A neutral S vacancy (site 5 of 7) in MgZn7S7Te (P1) (32-atom cell, from the pure elements) was studied in r²SCAN-L (remark: doubtful: it includes the strain energy of another functional's geometry), where its formation enthalpy equals 3.53 eV.
Nb2Ir2In (P4/mbm, #127) was studied in PET-OMAD-S (machine-learned potential), where its enthalpy of formation equals -0.39 eV per atom.
InGa2BP4 (Amm2, #38) was studied in DFT-LDA, where its V/N equals 18.8 Å^3/atom.
silica (C2/m, #12) was studied in MACE-MPA-0 (machine-learned potential), where its enthalpy of formation equals -2.97 eV per atom. When SiO2 (phase not stated) is measured, the formation enthalpy is -911 kJ/mol (298 K, crystalline).
Within HSE06 hybrid DFT, a Fe dopant on a Co site (11-fold site) in CaCo6As4 (P-6m2, #187) (1-in-18 replacement) is found to have an electronic DOS in a window of about ±0.4 eV centered on the Fermi energy of 0.218 states/eV per atom, a spin polarisation near the Fermi level of 33.63 %, a net μ_spin per cell of 27.08 Bohr magnetons and a largest local spin magnetic moment μ_spin of 2.899 Bohr magnetons.
Within r2SCAN meta-GGA, an As dopant on a Si site in Lu5Si3 (P63/mcm, #193) (with 16.7% arsenic) is found to have an electronic DOS in a window of about ±0.4 eV centered on the Fermi energy of 0.482 states/eV per atom.
The (001) surface of V11Co (Immm) (18.4 Å film) was studied in DFT (PBEsol), where its surface energy per unit area equals 2.96 J/m^2.
Within r2SCAN meta-GGA, Sc5S6 (C2/m, #12) is found to have an electronic DOS in a window of about ±0.4 eV centered on the Fermi energy of 0.403 states/eV per atom.
Within r2SCAN meta-GGA, Ag2Sn3Se8 (C2/m, #12) is found to have an a of 13.06 angstrom, a unit cell dimension b of 7.626 angstrom and a cell parameter along the c axis of 6.924 angstrom.
Within r2SCAN meta-GGA, CoAl6Ge2(10-10) (P-62m, #189) (d_slab = 11.5 Å) is found to have an electronic DOS in a window of about ±0.2 eV centered on the Fermi energy of 0.318 states/eV per atom.
Within r2SCAN meta-GGA, iridium monosilicide (P21/c, #14) is found to have a V/N of 13.8 Å^3/atom. Experimentally, IrSi (Pnma) has a volume of 13.99 Å³/atom (diffraction).
Within HSE06 hybrid DFT, Cl substituting for O (site 1 of 3) in SnGa2O4 (Ama2) (1 in 24) is found to have a calculated widest band gap in the vicinity of the Fermi level of 3.608 eV and a calculated HOMO-LUMO gap of 0.000 eV.
Cd2HgSeTe2(010) (Cm, #8) (d_slab = 4.5 Å) was studied in DFT-LDA, where its calculated direct band gap equals 1.779 eV.
diniobium carbide(010) (Pnma, #62) (d_slab = 9.2 Å) was studied in HSE06 hybrid DFT, where its electronic DOS in a window of about ±0.2 eV centered on the Fermi energy equals 0.362 states/eV per atom.
A neutral He interstitial defect in Ta4NbMo3 (Pmmm, #47) (32 atoms/cell) was studied in BEEF-vdW, where its electronic DOS in a window of about ±0.4 eV centered on the Fermi energy equals 0.863 states/eV per atom.
Within HSEsol, TaTi2O6(001) (P42/mnm, #136) (d_slab = 8.9 Å) is found to have a largest local spin magnetic moment μ_spin of 0.565 Bohr magnetons.
La2YNi2B2N3(100) (I4/mmm, #139) (d_slab = 7.3 Å) was studied in vdW-DF2, where its electronic DOS in a window of about ±0.2 eV centered on the Fermi energy equals 0.524 states/eV per atom.
SrCuGaSi2 (I-4m2, #119) was studied in DFT (PBEsol), where its enthalpy of formation equals -0.36 eV per atom.
Zn substituting for Li (site 1 of 2) in NaLi2InF6 (R3) (1 in 8) was studied in PBEsol+D3(BJ) (remark: doubtful: it includes the strain energy of another functional's geometry), where its substitution energy E_sub equals 3.53 eV.
Within HSE12, a Ga dopant on a B site in YRh2NiB (P2/m, #10) (1-in-6 replacement) is found to have an electronic DOS in a window of about ±0.4 eV centered on the Fermi energy of 0.072 states/eV per atom.
Within r2SCAN meta-GGA, Co4Al5Si(010) (C2/m, #12) (d_slab = 5.9 Å) is found to have an electron work function of 4.73 eV.
scheelite-type calcium molybdate(001) (I41/a, #88) (d_slab = 11.3 Å) was studied in HSE06 hybrid DFT, where its electron affinity χ equals 3.71 eV.
V2NiCu(110) (P4/mmm, #123) (d_slab = 5.3 Å) was studied in r2SCAN meta-GGA, where its electronic DOS in a window of about ±0.2 eV centered on the Fermi energy equals 1.171 states/eV per atom.
Within DFT (PBEsol), VNi5P (P4/mmm) is found to have an electronic DOS in a window of about ±0.4 eV centered on the Fermi energy of 0.962 states/eV per atom, a spin polarisation near the Fermi level of 26.23 % and a largest local spin magnetic moment μ_spin of 0.694 Bohr magnetons.
Re3CdGe2 (P6/mmm, #191) was studied in DFT (PBEsol), where its elastic constant C33 equals 320.8 GPa, its elastic constant C44 equals 60.84 GPa, its Hill-averaged Poisson ratio equals 0.310, its polycrystalline longitudinal sound velocity equals 4.951 km/s, its transverse wave speed cT in a polycrystalline solid equals 2.598 km/s and its Debye temperature from elastic constants equals 332.1 K.
Within DFT (PBEsol), NbIr5 (P2/m) is found to have a compression modulus of 353 GPa.
Within r2SCAN meta-GGA, Gd substituting for Ti in BaTiO3 (Amm2) (1 in 8) (remark: doubtful) is found to have a net μ_spin per cell of 7.335 Bohr magnetons and a largest local spin magnetic moment μ_spin of 6.795 Bohr magnetons.
A neutral Ag-on-Zn antisite in Pd3AgZn (C2/m, #12) (30 atoms/cell) was studied in r2SCAN meta-GGA, where its electronic DOS in a window of about ±0.4 eV centered on the Fermi energy equals 0.446 states/eV per atom.
Within DFT (PBEsol), HfRuNiZn (Pmmm, #47) is found to have an electronic DOS in a window of about ±0.4 eV centered on the Fermi energy of 0.262 states/eV per atom.
Cs2CrF6 (Fm-3m) was studied in BLYP, where its V/N equals 21.5 Å^3/atom. In experiments on it, the volume is 20.40 Å³/atom (diffraction).
Within r²SCANh, Cs2MgCrH6 (P-3m1) is found to have a largest local spin magnetic moment μ_spin of 2.033 Bohr magnetons.
PdAsS(001) (P213, #198) (d_slab = 11.8 Å) was studied in r2SCAN meta-GGA, where its electron affinity χ equals 5.07 eV.